First-principles data

SCAN+rVV10 run on bridgmanite (MgSiO3) in Pnma finished: mean atomic volume = 8 Å³ per atom; vs observed: volume 8.12 Å³/atom (diffraction)
GFN1-xTB (tight binding) run on Ti6O in No. 162, +2.4% uniaxial strain parallel to [0001] finished: mean atomic volume = 16 Å³ per atom; vs observed: unstrained Ti6O (P-31m): volume 15.43 Å³/atom (diffraction)
optB86b-vdW run on TiAgZnGa in No. 99 finished: mean atomic volume = 16 Å³ per atom
DFT-HSE06 run on HgZn2Sn2Te5 in No. 44 finished: mean atomic volume = 28 Å³ per atom